double perovskite Sr2MnReO6 | r2SCAN+U | volume: 13 Å³/atom
Np3Zr3Ru4Pb2 (P4/mmm) | DFT (PBE) | volume: 21 Å³/atom
Rb2Ti2O5 (C2/m) | DFT (PBE) | volume: 19 Å³/atom
WN (tungsten mononitride) (R-3m) | DFT (PBE) | volume: 16 Å³/atom [measured: WN (P-6m2): volume 10.23 Å³/atom (diffraction)]